harmonic transition-state theory on rev-vdW-DF2 run on elementary step *Rh(acac)2 → *Rh(acac) + *acac on the Rh(100) facet, acac: acetylacetonate (remark: this method missed its lab check on barriers; DFT didn't follow the whole path) finished: log10 of the forward rate constant in s⁻¹ (200 °C) = 6.8, log10 of the forward rate constant in s⁻¹ (300 °C) = 8.1, log10 of the forward rate constant in s⁻¹ (400 °C) = 9.0, log10 of the backward rate constant in s⁻¹ (300 °C, per site at unit coverages) = 5.6
RPBE//r2SCAN+rVV10 run on hydroxylated (11̄02) surface of α-Al₂O₃, with terminal and bridging OH at 4.1 and 4.1 nm⁻² respectively, etch step *Al + *OH + HCl(g) → *Al-Cl + H2O(g) (HCl turning OH into H2O), 1.22 nm² slab model (remark: not checked against measurements; a better way to the gas may need less; no saddle was found) finished: overall barrier (largest rise from any state to a later one, desorption included) = 0.92 eV
r2SCAN-D4//ωB97X-D3(BJ) run on product-side complex on the gas-phase ligand-exchange pathway from PtH₂F₄ + BH₃ to PtH₃F₃ + BH₂F, spin multiplicity 1 (remark: not checked against measurements; strong spin-orbit coupling is left out) finished: enthalpy at 298 K relative to the separated reactants = -255.8 kJ/mol
PBEsol on HSE06 geometries run on Ge-I, Pt substitutional (Pt_Ge), at the measured lattice, charge +1, spin 1/2, about C3v symmetry, nucleus: Ge with 4 Ge at 2.45 Å, 8.05 Å from the atom with the most spin, mean of 3 alike (remark: sensitive to the k-mesh; rough, as it's sensitive to the k-mesh; the isotropic part lacks core polarization) finished: isotropic ⁷³Ge hyperfine coupling a = -8.16 MHz, axial ⁷³Ge hyperfine coupling b (A∥ = a + 2b) = -0.24 MHz
HSE06 on r2SCAN+rVV10 geometries run on lanthanum-doped Hf₀.₂₅Zr₀.₇₅O₂ in the polar Pca2_1 phase, La on 12.5% of cation sites with compensating V_O on 3.12% of O sites, stress-free, one Zr₂₁Hf₇La₄O₆₂ SQS, most favourable unconstrained ferroelectric reversal path identified in a cell of 32 f.u. (remark: the polar phase is strongly distorted) finished: calculated band gap (at the transition state) = 5.2 eV
RPBE//r2SCAN+rVV10 run on (011̄2) surface of α-AlF₃ at its hexacoordinate site, reaction Al* + 3 F* + 2 pyridine(g) → Al vacancy + AlF3(py)2(g) (py = pyridine) at a top Al atom (originally bonded to 6 F), A = 1.92 nm² per surface cell (remark: not checked against measurements) finished: overall reaction energy per atom removed = 1.38 eV
r2SCAN on HSE06 geometries run on B4 ZnO, Ni substituting for Zn (Ni_Zn), charge 0, spin 1, about Cs symmetry, nucleus: O with 1 Ni at 1.97 Å and 3 Zn at 1.97 to 1.98 Å, 1.97 Å from the atom with the most spin, mean of 2 alike (remark: in a test radical the isotropic part was over 25% off the all-electron value) finished: isotropic ¹⁷O hyperfine coupling a = -17.9 MHz, axial ¹⁷O hyperfine coupling b (A∥ = a + 2b) = -5.49 MHz
r2SCAN run on non-crystalline In-Ga oxide of metal composition In:Ga = 1:5, O atom (bonded to 3 Ga; to 4 Ga without the defect; 2.50 Å from the defect) at interstitial H (charge -1; as a hydroxyl; nearest metals Ga at 2.5 Å, Ga at 2.5 Å, Ga at 2.6 Å, Ga at 2.6 Å and Ga at 3.0 Å) (remark: such values missed their lab check; a learned potential made the glass; metals trap two of the electrons, and in HSE06 such forms are almost never as stable as charge +1) finished: quadrupole coupling C_Q of ¹⁷O = 4.53 MHz, field-gradient asymmetry η = 0.39
optB86b-vdW on r2SCAN geometries run on RuTi in Pm3̄m, #221, vacancy-assisted Ni migration, replacing ruthenium, with a ruthenium-site vacancy as its partner (remark: not checked against measurements) finished: solute-vacancy binding energy (positive if they attract) = 0.08 eV
r2SCAN+rVV10 run on α-cristobalite SiO₂(101) with a single-silanol density of 4.9 nm⁻², band of the O-H stretch of OH bonded to Hf (the higher in wavenumber of 2 such; one mode per cell) at the reacting site after the step Hf-O-H* + Ti(OMe)4 → Hf-O-Ti(OMe)3* + MeOH (earlier: HfCl4 binds at O-H and loses Cl as HCl, then H2O replaces the grafted group's Cl with OH, releasing HCl (three times)), A_cell = 1.6 nm² (remark: such values missed their lab check in r2SCAN+rVV10; the product may have lower forms) finished: harmonic wavenumber = 3892 cm-1, anharmonic wavenumber (Morse estimate) = 3707 cm-1, harmonic wavenumber with D in place of H = 2836 cm-1
PBEsol on r2SCAN geometries run on OsAl in Pm3̄m, #221 finished: formation energy = -0.3 eV per atom [experiment: formation enthalpy = -77 kJ/mol (powder, direct synthesis calorimetry)]
LAK ΔSCF on r2SCAN geometries run on InGaZnO₄ quenched into the amorphous state at 3 K ps⁻¹, O atom (of those within 4 Å) whose 1s level changes most at interstitial H (charge -1) (remark: not checked against measurements; a learned potential made the glass; without the cell's charged background, about 0.2 eV higher per unit of positive charge; most sites include a lasting rearrangement of the glass; most sites probably have a lower form) finished: core-level O 1s binding-energy shift (relative to its element's mean in the defect-free film, mean over 31 sites) = -0.31 eV, core-level O 1s binding-energy shift (relative to its element's mean in the defect-free film, lowest of 31 sites) = -1.16 eV, core-level O 1s binding-energy shift (relative to its element's mean in the defect-free film, highest of 31 sites) = 0.75 eV, core-level O 1s binding-energy shift (relative to its element's mean in the defect-free film, mean over the 5 sites where it's bonded to 1 In and 2 Ga) = -0.26 eV
G0W0@ωB97X-D3(BJ)//ωB97X-D3(BJ) run on gaseous In(O)Me, name: methyloxoindium (remark: not checked against measurements) finished: binding energy of occupied level 8 (counted from the highest, with levels of like energy grouped) = 27.1 eV
ωB97M-V/SMD//B3LYP-D4 run on IM2 in H2O-driven scission of the Si–O bond of the SiO₂ model cluster Si(OH)₂F–OSi(OH)₃ in water, 1 further explicit water, in pure water, associative path; at this point: adduct finished: Si-O Wiberg bond order (bond to the leaving group) = 0.35, intrinsic atomic orbital charge on the central Si = 1.94 e, intrinsic atomic orbital charge on the leaving O = -0.86 e
LDA run on perovskite SrHfO3 with 1 La for Sr and 1 Na for Sr in 8 formula units, lowest arrangement found, stress-free, space group Pm, pseudocubic axes a ≤ b ≤ c (remark: not checked against measurements) finished: lattice constant a = 4.026 Å, lattice constant b = 4.028 Å, lattice constant c = 4.031 Å, volume per formula unit = 65.36 Å³, mean bond angle at the anions that join octahedra = 154.4 degrees, largest deviation of a cell angle from 90° = 0.6 degrees
RPBE//rev-vdW-DF2 run on elementary step Ir(acac)(CO)₂(ads) → Ir(CO)₂(ads) + acac(ads) on NH-precovered Ir(111) (3.7 NH/nm²), 1.61 nm² cell, acac: acetylacetonate (remark: the layer has a lower arrangement that the search missed; the barrier may be far too high, as the path may not begin at the reactant's lowest pose; the layer rearranges into a higher form than its reference, and a lower one may exist; the search may have missed a lower arrangement of the layer; DFT didn't follow the whole path) finished: activation barrier from the adsorbed reactant = 1.73 eV, energy of the transition state relative to the gas-phase reactant = 1.31 eV, energy of the transition state less that on the clean surface, both relative to the gas = 0.81 eV
HISS run on an O vacancy with added S near the interface of amorphous HfO2 on amorphous In2O3, 2.4 Å into the amorphous In2O3 from interface 1 (remark: one site in one model; one charge is only metastable; the glass itself may hold the carrier; the passivant doesn't stay bonded at the defect; a nearby site is lower; a lower state of another sort isn't counted; includes a wider rearrangement of the stack; the same calculation in HSE06 missed its lab check) finished: transition level above valence band of amorphous In2O3 (+6/+5) = 3.60 eV
PBE0-D3(BJ) on r2SCAN+rVV10 geometries run on As₂Se₃ in non-crystalline form, reaction As-Se + HF → As-F + H-Se of one molecule with one As-Se bond, one site picked for a low-lying product, d(As–Se) = 2.43 Å, ∠As–Se–As = 88°, attacked As bound to 3 Se, leaving Se to 2 As (remark: not checked against measurements; a learned potential made the glass) finished: energy of the molecule beside the bond before it reacts (relative to the free gas and the empty glass) = -0.36 eV
PBE0-D4//rev-vdW-DF2 run on solid Hg(SiMe3)2, molecular crystal, space group Ccce, 4 formula units per primitive cell (remark: the same calculation in rev-vdW-DF2 missed its lab check on differences between like compounds) finished: static sublimation energy (no vibrations) = 87.6 kJ/mol, sublimation enthalpy at 298 K = 83.2 kJ/mol, D4 dispersion part of the static sublimation energy = 93.3 kJ/mol
PBE0-D3(BJ)//ωB97X-D3(BJ) run on bimolecular gas-phase exchange Ir(CH₂CHCH₂)(CO)₃ + Zn(C₂H₅)₂ → Ir(C₂H₅)(CO)₃ + Zn(CH₂CHCH₂)(C₂H₅) (remark: not checked against measurements; DFT didn't confirm the whole path; the saddle lies below the separated products; part of the path wasn't followed, so the barrier may be higher) finished: transition-state enthalpy at 298 K (relative to the separated reactants, singlet path) = 10.2 kJ/mol
PBE0-D3(BJ) on r2SCAN+rVV10 geometries run on hydrogenated amorphous silicon (a-Si:H) containing 10% hydrogen (H₁₂Si₁₀₈ supercell), reaction Si-H + HCl → Si-Cl + H2 of one molecule with one Si-H bond, at one representative 1.5 Å bond, attacked Si with bond lengths Si–H 1.50 Å and Si–Si 2.38, 2.39 and 2.41 Å, leaving H bonded to 1 Si (remark: a learned potential made the glass) finished: calculated gap of the cell at Γ (before the molecule comes) = 2.23 eV, calculated gap of the cell at Γ (with the molecule beside it, before it reacts) = 2.24 eV, calculated gap of the cell at Γ (at the transition state) = 2.27 eV, calculated gap of the cell at Γ (in the product) = 2.24 eV
DD-PBE0 on HSE06 geometries run on cubic BN, vacancy–H defect pair (V_B–Hᵢ), charge 0, spin 1, about C3v symmetry, nucleus: N with 4 B at 1.56 to 1.58 Å, 2.46 Å from the atom with the most spin, mean of 6 alike finished: isotropic ¹⁴N hyperfine coupling a = 2.97 MHz, axial ¹⁴N hyperfine coupling b (A∥ = a + 2b) = 1.24 MHz, quadrupole coupling eQVzz/h of ¹⁴N = 0.22 MHz, net spin on the atom (in its Voronoi cell) = 0.038 electrons
RPBE//rev-vdW-DF2 run on reaction Ni(CH2CHCH2)(Cp)* → Ni(cyclo[CCHCHCHCH])(CH2CHCH2)* + H* on Ni/Si-terminated NiSi(111) precovered with 7.8 Ni per nm², lateral cell area: 1.16 nm² (remark: an adsorbed state may be short-lived) finished: activation barrier from the adsorbed reactant = 0.81 eV
r2SCAN+rVV10//rev-vdW-DF2 run on surface reaction HCOOH(ads) → HCO(ads) + OH(ads) on CO-covered Mo(321) (9.0 CO per nm²), lateral cell area: 1.11 nm² (remark: the same calculation in rev-vdW-DF2 missed its lab check on clean surfaces' barriers; the surface itself rearranges; the layer has a lower arrangement that the search missed; the barrier may be too high, as the path starts above the reactants' lowest state; the layer rearranges into a higher form than its reference, and a lower one may exist; the search may have missed a lower arrangement of the layer) finished: activation barrier from the adsorbed reactant = 0.41 eV
DD-r2SCAN run on 4H-SiC, S–H defect pair (S_C–Hᵢ), C(k) site, total magnetization 0 μ_B (q = +3) and 1 μ_B (q = +2) (remark: it has rearranged away from the named sites; one charge is never the lowest (negative U); the pair isn't bound at some charges) finished: mass-weighted displacement ΔQ between the charge states (+3/+2) = 1.72 amu^½ Å, largest displacement of an atom between the charge states (+3/+2) = 1.04 Å
LAK ΔSCF on r2SCAN geometries run on amorphous multicomponent oxide with In, Ga and Zn cations in a mole ratio of 1:2:1, O atom (neighbours Ga at 1.82 Å (which has 4 O), Ga at 1.94 Å (5 O), In at 2.05 Å (5 O)), quenched sample no. 7, free of defects (remark: not checked against measurements; a learned potential made the glass) finished: core-level O 1s binding-energy shift (relative to its element's mean in the defect-free film) = -0.14 eV
r2SCAN ΔSCF on r2SCAN+rVV10 geometries run on hydroxylated m-HfO₂(1̄11) with terminal and bridging OH coverages of 2.3 and 2.3 nm⁻², C atom (in C8H20N2OTa; bonded to 2 H, N and C; one of 2 alike) of the adsorbed product of the step O-Ta(NtBu)(NEt2)2* + H2O → O-Ta(NtBu)(NEt2)(OH)* + HNEt2 (earlier: Ta(NtBu)(NEt2)3 binds at O-H and loses NEt2 as HNEt2), surface coverage 0.76 nm⁻² (remark: its lab check passed, but had no case like this; the product may have lower forms) finished: core-level C 1s binding energy (from the vacuum level of the adsorbate-free surface, calibrated to one measured line) = 290.99 eV
HSE06 run on interstitial O near the interface of amorphous ZrO2 on amorphous Al2O3, 5.5 Å into the amorphous Al2O3 from interface 1, bonded to 2 Al + 1 O at charge 0, bonded to 4 Al at charge -2 (remark: one site in one model; includes a wider rearrangement of the stack; not converged with the cell's size; this method missed its lab check; includes rebonding) finished: mass-weighted displacement ΔQ between the charge states (0/-2) = 12.5 amu^½ Å
r2SCAN run on amorphous multicomponent oxide with In, Ga and Zn cations in a mole ratio of 1:3:6, Zn atom (bonded to 4 O; to 5 O without the defect; 2.43 Å from the defect) at an O vacancy (charge 0; the missing O was bonded to 3 In and 1 Zn; nearest metals In at 2.0 Å, Zn at 2.4 Å, In at 2.5 Å, In at 2.5 Å and In at 3.0 Å) (remark: such values missed their lab check; a learned potential made the glass; it may ionize in a larger cell) finished: quadrupole coupling C_Q of ⁶⁷Zn = 21.4 MHz, field-gradient asymmetry η = 0.66
r2SCAN run on amorphous multicomponent oxide with In, Ga and Zn cations in a mole ratio of 3:1:1, O atom (bonded to 2 In, 1 Ga and 1 Zn; 3.94 Å from the defect) at an O vacancy with one H 2.2 Å away (charge -1; as H on metal; the missing O was bonded to 4 In; the metals nearest to the vacant site are In at 1.8 Å, In at 2.0 Å, In at 2.4 Å, In at 2.6 Å and In at 3.7 Å) (remark: such values missed their lab check; a learned potential made the glass; it may ionize in a larger cell; metals trap two of the electrons, and in HSE06 such forms are almost never as stable as charge +1) finished: quadrupole coupling C_Q of ¹⁷O = -2.60 MHz, field-gradient asymmetry η = 0.32
r2SCAN run on Ru in Fm-3m, under a constant hydrostatic pressure of 4 GPa, in tension along [111], other stresses relaxed, stress and strain counted from the hydrostatic state (remark: past the first instability in r2SCAN) finished: stiffness of the softest long-wavelength acoustic wave (at 5% tensile strain) = 99.1 GPa, stiffness of the softest long-wavelength acoustic wave (at 10% tensile strain) = 61.8 GPa, stiffness of the softest long-wavelength acoustic wave (at 15% tensile strain) = 47.1 GPa
RPBE//r2SCAN+rVV10 run on LaCl3(10-10), reaction La* + 3 Cl* + 2 CF3COOH(g) → La vacancy + LaCl(CF3COO)2(g) + 2 HCl(g) at a top La atom (originally bonded to 8 Cl), 1.96 nm² cell (remark: r2SCAN+rVV10 missed its lab check on which materials etch) finished: overall reaction energy per atom removed = 1.99 eV